DFT results

| Formula | Symmetry | Case | observed | Method | Remark | Result |
|---|---|---|---|---|---|---|
| Mg1 N2 Si1 | No. 8 | - | - | RPA@r²SCAN | - | formation energy -1.17 eV/atom |
| monoclinic Cu2GeS3 | Cc | +1.5% biaxial strain in the (010) plane, other dimensions held | unstrained Cu2GeS3 (Cc): band gap = 1.65 eV (powder, 295 K, quantum-efficiency edge) | M06-SX | - | calculated energy band gap 1.42 eV |
| C1 Ga1 Y2 | No. 166 | - | - | PET-OMat-S (machine-learned potential) | - | isotropic shear modulus μ (Hill approximation) 40.37 GPa; Hill Young's modulus EH 100.3 GPa; elastic stiffness c11 138.3 GPa; elastic stiffness c12 38.66 GPa; elastic stiffness c13 30.89 GPa; elastic stiffness c33 110.4 GPa |
| W2Al | P-3m1 | - | - | DFT-r2SCAN | - | density of states within about 0.2 eV of the Fermi energy 0.479 states/eV per atom; Fermi-surface average of vF 6.168 10⁵ m/s; Drude plasma energy ħω_p averaged over directions 6.115 eV; unscreened plasma energy in the basal plane 6.385 eV; free-carrier plasma energy in the c direction 5.536 eV; directionally averaged resistivity–mean free path product 9.597 10⁻¹⁶ Ω m² |
| Fe3Al | Fm-3m | - | ordered moment = 2.2 μB (for Fe, Fe_I site with eight Fe neighbours, ordered compound) | DFT (LDA) | - | density of states within about 0.2 eV of the Fermi energy 1.259 states/eV per atom; Fermi-surface average of vF 1.518 10⁵ m/s; spin polarization near the Fermi level 51.05 %; largest atomic spin magnetic moment 2.070 μB |
| ordered GaAs₀.₅Sb₀.₅ | No. 166 | - | - | DFT-r2SCAN | - | density of states within about 0.2 eV of the Fermi energy 0.433 states/eV per atom; Fermi-surface average of vF 9.741 10⁵ m/s; isotropic shear modulus μ (Hill approximation) 28.64 GPa; Hill Young's modulus EH 75.63 GPa; elastic stiffness c11 110.7 GPa; elastic stiffness c12 49.30 GPa |
| AgCo2Al3 | P4/mmm | - | - | MS-B86bl | - | formation energy -0.45 eV/atom |
| GaAl4As5 | I-4 | - | - | DFT-HSE06 | - | calculated smallest direct gap 2.566 eV |
| MgGa2GeN4 | I-42m | - | - | BEEF-vdW | - | B0 156 GPa |
| Ag1 Al1 Mg2 Te4 | No. 121 | - | - | DFT-r2SCAN | - | harmonic average of the effective mass of holes over crystal directions 0.499 m_e |
| Sn1 Te4 Y2 | No. 12 | - | - | DFT-PBEsol | - | formation energy -1.05 eV/atom |
| Mg2CdHgS2Se2 | Pmm2 | - | - | DFT-HSE06 | - | ρ 4.681 g/cm³; mean nearest-neighbour distance 2.520 angstrom; a 4.194 angstrom; unit-cell parameter b 8.413 angstrom; c 5.868 angstrom; Cd–neighbour distance averaged over the 4 closest atoms 2.600 angstrom |
| ordered Sn₀.₅Si₀.₅PbO₄ | No. 12 | - | - | PET-OMAD-S (machine-learned potential) | without LO-TO splitting | highest phonon wavenumber at q = 0 (without LO–TO splitting) 711 1/cm |
| Ca1 Ge1 La2 O1 | No. 123 | lattice fixed to that of CaLa₂SnO | - | DFT-r2SCAN | - | ρλ along the c-axis 14.61 10⁻¹⁶ Ω m² |
| Cu4 Ir1 Pd3 | No. 123 | lattice fixed to that of IrPd₃Zn₄ | - | PBEsol+SOC | - | density of states within about 0.2 eV of the Fermi energy 1.168 states/eV per atom |
| ordered Sc₀.₆Ga₀.₂Al₀.₂N | No. 160 | ε = +3% along [0001], all other strain components zero | - | DFT-r2SCAN | without LO-TO splitting | highest phonon wavenumber at q = 0 (without LO–TO splitting) 742 1/cm |
| Bi1 In4 | No. 164 | - | - | BEEF-vdW | - | atomic volume 30.2 Å³ per atom |
| Ca1 K1 Rb1 Se4 Zn2 | No. 8 | - | - | AM05 | doubtful: it includes the strain energy of another functional's geometry | formation energy -1.15 eV/atom |
| Co2 Ga1 Li1 Se4 | No. 121 | - | - | DFT-r2SCAN | - | atomic volume 22.2 Å³ per atom |
| Ag2 Cu1 Si1 Te4 | No. 121 | ε = +3% along [001], all other strain components zero | - | DFT-r2SCAN | - | softest optical mode frequency at q = 0 (negative if unstable) 48.09 1/cm |
| F6 Hg1 Pt1 | No. 148 | - | a = 5.13, c = 14.81 Å (LiSbF6 type, powder), density = 7.55 g/cm³ (LiSbF6 type, powder) | DFT-r2SCAN | - | a 5.127 angstrom; c 14.90 angstrom; ρ 7.485 g/cm³; mean nearest-neighbour distance 1.989 angstrom |
| ordered In₂.₅Ga₀.₅S₄ | No. 82 | -2% [110] uniaxial strain | - | PET-OMAD-S (machine-learned potential) | doubtful: this method may have relaxed the cell to another structure than the given one | energy difference ΔE with respect to the unstrained lattice 1.739 meV atom⁻¹; axial stress under uniaxial loading (tensile positive) -1.150 GPa |
| Cu3 Mg1 S2 Te2 | No. 160 | - | - | DFT-PBEsol | - | formation energy -0.38 eV/atom |
| Cs1 In1 S2 | No. 140 | - | - | r²SCAN+rVV10 | - | calculated smallest direct gap 2.619 eV |